First-principles data

Calculations on the (110) surface plane of L21 Fe2MnSi with r2SCAN meta-GGA yield an adsorption energy of O by r2SCAN of -1.561 eV.

With r2SCAN+rVV10, we obtain for the (20-1) surface plane of Li2Se3Sn2 (space group C2/m, no. 12) a surface energy of 0.31 J/m2.

With r2SCAN+rVV10, we obtain for the (001) surface plane of Ga2NY4 (space group I4/mmm, no. 139) a surface energy of 0.91 J/m2.

With r2SCAN+rVV10, we obtain for IrNbTe4 (space group P2/m, no. 10) a shear modulus of 13 GPa and a Young's modulus of 35 GPa.

With r2SCAN+rVV10, we obtain for Th2Os2Ga (space group C2/c) a surface energy of the lowest termination of the easiest face of 1.54 J/m² and a work function of the lowest termination of the easiest face of 3.65 eV.

Calculations on Co7YZr (space group R-3m, no. 166) with r2SCAN meta-GGA yield a largest atomic moment of 1.86 μB, a magnetisation of 0.95 T, a size of the spin polarisation at Fermi level of 64 % and a lead of parallel spins over the best other order of 64 meV per magnetic atom.

With r2SCAN meta-GGA, we obtain for CeIrSi (space group P213) a density of 9.38 g/cm³, an energy above competing phases of -5 meV/atom, a cohesive energy of 6.30 eV/atom and a states at Fermi level of 0.56 per eV per atom.

With r2SCAN+rVV10, we obtain for a neutral Ge vacancy in AgGe3Te4 (space group Pm-3m) a change of the net moment by a vacancy of 0.00 μB.

Calculations on AgSn3Te4 (space group R-3m) (elements: metals) with r2SCAN+rVV10 yield an energy of the cheapest swap of two unlike atoms of 0.07 eV.

Calculations on GeNaSbTe3 (space group P3m1, no. 156) with r2SCAN+rVV10 yield an energy of formation of -0.36 eV/atom.

Calculations on Sb on Te's site in Te2SeO7 (space group Pmn21) with r2SCAN+rVV10, against HSE06's band edges yield a defect's deepest level, from the nearer band edge of 1.79 eV, a defect's donor level, below the conduction-band bottom of 2.76 eV, a defect's acceptor level, above the valence-band top of 1.79 eV, a defect's classical barrier to capture of 0.79 eV and a peak energy of the acceptor's emission of 1.88 eV.

Calculations on L12 Co3Ta (space group Pm-3m, no. 221) with OFR2 yield a volume of 11.6 Å³/atom. In experiments on it, the volume is 12.36 Å³/atom (diffraction).